Simulation summary

compound; space group; case; functional; remark; result; measured
defect pyrochlore O₃TaTl; -; -; DFT (PBEsol); -; bulk elastic modulus 142 GPa; -
ordered CsLiSe₀.₅S₀.₅; #187; (101̄2)-oriented surface; r2SCAN meta-GGA; about 0.3 eV less on a face of like energy; "CBM depth below vacuum (semi-local functional) 1.06 eV; ionization potential (semilocal DFT) 3.59 eV"; -
GeSi5N8; P-1; -; r2SCAN meta-GGA; -; computed Eg^dir 4.75 eV; -
iridarsenite (iridium diarsenide); -; -; r2SCAN+rVV10; -; atomic volume 17.5 Å^3/atom; volume 17.34 Å³/atom (diffraction)
NSiTa₃; #63; (131)-oriented surface; r2SCAN meta-GGA; -; E_surf 2.04 J/m²; -
Mg₃Si₂Te₆; #163; (21̄1̄2)-oriented surface; r2SCAN meta-GGA; -; E_surf 0.41 J/m²; -
As₂Cs₈Se₇; #2; -; r2SCAN+rVV10; -; net spin moment 0.00 μB/atom; -
CuGdO₃; #167; -; a learned potential, on slabs that it relaxed and DFT didn't; -; "area-weighted surface energy of the Wulff shape (MLIP-relaxed slabs, no DFT relaxation) 1.12 J/m²; surface area share of the dominant form in the equilibrium morphology (slabs relaxed by ML potential, not DFT) 61 %; flatness of the Wulff construction from slabs optimized with a machine-learned interatomic potential and not with DFT 1.34; equilibrium crystal shape (ECS) elongation from MLFF-relaxed slabs without DFT relaxation 1; sphericity Ψ of the Wulff construction from slabs optimized with a machine-learned interatomic potential and not with DFT 0.90"; -
As₁₅Ba₇GeKNi₉Ru₃Zn₄; #25; -; r2SCAN meta-GGA; -; "G-modulus 29 GPa; tensile modulus 74 GPa"; -
F₂₄P₈PtRu; #38; -; HSE06+D3; -; net spin moment 0.00 μB/atom; -
Al₂HgO₄; #227; -; r2SCAN+rVV10; -; "G-modulus 59 GPa; tensile modulus 162 GPa"; -
ordered MgIn₀.₂Al₁.₈Te₄; #82; -; an optimally tuned hybrid (PBE-based); -; "optimally tuned short-range exact-exchange fraction 35.4 %; Wannier function spread (tuning orbital) 3.01 Å²"; -
As₄H₄S₆; #2; -; r2SCAN+rVV10; -; formation energy from the elements -0.15 eV/atom; -
C₃Lu₄; #220; -; r2SCAN+rVV10; -; bulk elastic modulus 105 GPa; -
In₂Te₉Zn₇; #156; -; r2SCAN meta-GGA; -; atomic volume 29.3 Å^3/atom; -
Ba₂NiO₆Pt; #31; -; r2SCAN+U; -; "G-modulus 37 GPa; tensile modulus 96 GPa"; -